Simulation summary

HSE06 gives CaGaGeH (P3m1) a computed lowest direct bandgap of 1.78 eV and a computed E_g^SOC of 0.89 eV. r²SCAN gives Hf2N (P42/mnm) an elongation of the Wulff polyhedron of 1.04, a flatness of the equilibrium crystal shape of 1, a percentage area of the main crystallographic form in the equilibrium habit of 49 %, a weighted surface energy of the Wulff shape of 2.25 J/m2, a formation energy E_f of 5 nm NPs of -1.100 eV/atom and a particle sphericity from the Wulff construction of 0.94. HSE06 gives Zn2BaO3 (Cmc21) an electron complexity factor (HSE06) of 1, an effective mass m* of electrons along the axis of smallest mass from the HSE06 hybrid functional of 0.33 m_e, a HSE06 electron effective mass along the heaviest direction of 0.34 m_e, a minimum same-k energy spacing from the lowest conduction band to the next near the conduction band minimum in HSE06 of 1.42 eV, an assured electron Fermi-surface complexity factor N_v*K* at the HSE06 level of 1 and an assured HSE06 electron DOS effective mass of 0.33 m_e. r²SCAN predicts that Ti2ON2 (P1) has a density of 4.43 g cm⁻³, an energy above the convex hull of competing phases of 59 meV per atom and a cohesive energy (E_coh) of 6.49 eV/atom. the study of doping limits (r²SCAN, against HSE06's band edges) gives Al3InP4 (P-43m) an n-type Fermi-level limit below E_C of -0.44 eV and a p-type pinning energy relative to the VBM of -0.01 eV. DD-r²SCANH with spin-orbit coupling gives NaPaO3 (Pm-3m) a computed band gap of 5.17 eV. r²SCAN predicts that PtCuS2 (Pmna) has an enthalpy of formation of -0.39 eV/atom. r²SCAN predicts that Pr2SiN3 (Cmce) (remark: 4f moments left out) has a net magnetization of 0.00 μB/atom. the study of a defect (r²SCAN, against HSE06's band edges) predicts that a Ge-for-Mo substitution in beta′-MoO3 has an E_form (mid-gap Fermi level, growth conditions favoring the defect) of 3.42 eV. r²SCAN gives W2V2TaSi10 (I4/mmm) a B_0 of 206 GPa. r²SCAN predicts that the BiZr3(112) surface (I-4) has a γ_surf of 1.39 J/m2. r²SCAN predicts that Ga5PdTm (P4/mmm) has an enthalpy of formation of -0.52 eV/atom. r²SCAN predicts that the Sc3AsS2(010) surface (Immm) has an electron work function of 3.01 eV. r²SCAN+U+rVV10 predicts that ZrMoO4 (P2/c) has an enthalpy of formation of -2.87 eV/atom. r²SCAN gives AlCdSbS (R3m) an electronic contribution to the dielectric constant from r2SCAN of 7.65. r²SCAN+rVV10 gives PdTiZr (Amm2) (remark: the magnetic order is undecided) a net magnetization of 0.08 μB/atom. r²SCAN predicts that Mg2SnN (P63/mmc) has an enthalpy of formation of -0.57 eV/atom. PBEsol predicts that Al8Sb7N (F-43m) has an atomic volume of 25.9 A^3/atom. r²SCAN gives La32Ni24Rh8H (Fmm2) (no spin) a density of 7.51 g cm⁻³, a cohesive energy (E_coh) of 4.76 eV/atom and a density of states at the Fermi energy of 0.689 per eV per atom. the study of adsorption in HSE06 (starting from r²SCAN's structures) gives the (100) surface of Sr2Ga2O5 (Pbca) a DFT-HSE06 adsorption energy of atomic fluorine of 0.48 eV. r²SCAN+rVV10 gives In2AgAsS2 (I-4m2) an energy cost of the most favourable interchange of two atoms of different species of 0.48 eV. DD-RSH-CAM with spin-orbit coupling predicts that GaLa3Se6 (Cmc21) has a computed minimum direct energy gap less the fundamental gap with the dielectric-dependent range-separated hybrid DD-RSH-CAM of 0.00 eV. Measurements on AgSbS2 (C2/c) find a volume of 23.17 Å³/atom (diffraction). r²SCAN predicts that alpha-AgSbS2 (C2/c) has an atomic volume of 24.3 A^3/atom. DD-RSH-CAM, as a correction to r²SCAN gives the Pb3P2O8(100) surface (C2/c) an E_vac − E_CBM (DD-RSH-CAM) of 1.14 eV and an ionisation potential of the most stable crystal face calculated with DD-RSH-CAM of 7.06 eV.